| Compound | Space group | Case | Method | Remark | Result | lab value |
|---|---|---|---|---|---|---|
| Sn3Sb2Se6 | P-31m | - | r²SCAN-L | - | average volume per atom 29 A^3/atom | - |
| Ti2CSi | Pmc21 | - | LDA | - | average volume per atom 11 A^3/atom | - |
| TaLaBa2O6 | R-3 | - | HSE06 | without LO-TO splitting | maximum zone-center phonon frequency (no LO-TO splitting) 795 1/cm | - |
| PdYLiGe | F-43m | - | r2SCAN | - | hole effective mass (harmonic mean over directions) 0.214 m0 | - |
| Zn3MgSe2Te2 | P3m1 | at 8 GPa | r2SCAN | without LO-TO splitting | maximum zone-center phonon frequency (no LO-TO splitting) 364 1/cm | - |
| In4AlN5 | I-4m2 | - | HSE06 | - | computed band gap 1.1 eV | - |
| Ga3InTe2S2 | P3m1 | at 6 GPa | PBE0-1/3 | - | computed band gap 1.7 eV | - |
| Ga2MnV | F-43m | same cell size and shape as VMnAl2 | r2SCAN | doubtful | largest single-site spin moment (m_max) 2.779 μ_B | - |
| InPO4 | F-43m | - | rSCAN | - | electron band mass 0.53 m0 | - |
| La2TaNb3Rh4 | C222 | - | PBEsol | - | formation enthalpy -0.3 eV atom⁻¹ | - |
| Mg2NiO3 | P-3m1 | - | r²SCAN+rVV10 | - | computed band gap 2.9 eV | - |
| ordered Ba0.75Ca0.25Se | Pm-3m | - | r2SCAN | - | computed band gap 2.4 eV | - |
| Zn7S3Te4 | Imm2 | applied [001]–[100] shear of +4.5% | PET-OMat-S (machine-learned potential) | - | E_strained − E_unstrained 5.377 meV atom⁻¹; τ_shear 1.513 GPa | - |
| MgS | R3m | - | HSE06 | - | computed band gap 4.5 eV | - |
| ZnAgYCa | F-43m | - | vdW-DF-C09 | - | formation enthalpy -0.3 eV atom⁻¹ | - |
| FrBaF3 | R3c | - | r2SCAN | - | electron band mass 0.43 m0 | - |
| VAlO4 | Cmcm | - | PBEsol+DMFT | - | largest local d moment surviving at long times in the paramagnet 0.014 μ_B; largest unscreened (instantaneous) d-shell local moment 1.474 μ_B | - |
| Cd2Hg2ZnSe5 | Imm2 | - | r2SCAN | - | lowest optical-branch frequency at the BZ center (negative for an imaginary mode) 14.57 1/cm; average lattice thermal conductivity at 300 K 0.803 W m-1 K-1; average lattice thermal conductivity of the isotopically pure crystal at 300 K 0.809 W m-1 K-1 | - |
| AlB2-type CrB2 | P6/mmm | (11-20) in-plane biaxial strain of +2.25% | HSE06 | - | lowest optical-branch frequency at the BZ center (negative for an imaginary mode) 393.7 1/cm | - |
| TaVP2 | P-3m1 | same cell size and shape as VWP2 | PBEsol+DMFT | - | largest local d moment surviving at long times in the paramagnet 0.227 μ_B; largest unscreened (instantaneous) d-shell local moment 1.856 μ_B; mass enhancement m*/m 1.196 | - |
| LaKPo2 | P63/mmc | - | vdW-DF-C09 | - | bulk modulus B_0 26 GPa | - |
| TiSi2C3 | P3m1 | - | PBEsol | - | computed band gap 1.2 eV | - |
| LiAg2Ga3O6 | C2/m | - | PBEsol+D3(BJ) | - | average volume per atom 11 A^3/atom | - |
| Rh2ZrSc | P4/mmm | - | OFR2 | - | average volume per atom 17 A^3/atom | - |
| V2ZrScSb2 | I4mm | - | SCAN+rVV10 | - | formation enthalpy -0.6 eV atom⁻¹ | - |
| chalcopyrite ZnSiP2 | I-42d | - | PBEsol on HSE06 bands+SOC | - | 300 K electron mobility averaged over x, y and z 602.3 cm² V⁻¹ s⁻¹; μ_n (⊥ c, T = 300 K) 766.7 cm² V⁻¹ s⁻¹; 300 K electron mobility along the crystallographic c-axis 273.6 cm² V⁻¹ s⁻¹; p-type carrier mobility at 300 K (orientational average) 366.4 cm² V⁻¹ s⁻¹; μ_h,ab (300 K) 337.6 cm² V⁻¹ s⁻¹; mobility of holes in the c direction at 300 K 424.0 cm² V⁻¹ s⁻¹ | electron mobility 100 cm²/(V s) (chalcopyrite), electron mobility 100 cm²/(V s) (n-type, 1e17-1e18 cm-3), hole mobility 25 cm²/(V s) (295 K) |
| ZnZrGe2 | P4/nmm | - | r2SCAN | - | resistivity ρ at 300 K 26 uOhm cm | - |
| Ni5Mo | Cmmm | - | r2SCAN | - | lowest optical-branch frequency at the BZ center (negative for an imaginary mode) 168.2 1/cm | - |
| HgZn2Mg3S6 | P3m1 | - | r2SCAN | - | electron band mass 0.25 m0 | - |
| Fr2PIBr4 | I4mm | - | MS0 | - | average volume per atom 43 A^3/atom | - |
| Zr3SSeTe4 | P3m1 | (0001) in-plane biaxial strain of -1% | r²SCAN+rVV10 | - | average volume per atom 28 A^3/atom | - |
| SnLa2Se | P4/mmm | - | HSE06 | - | formation enthalpy -1.6 eV atom⁻¹ | - |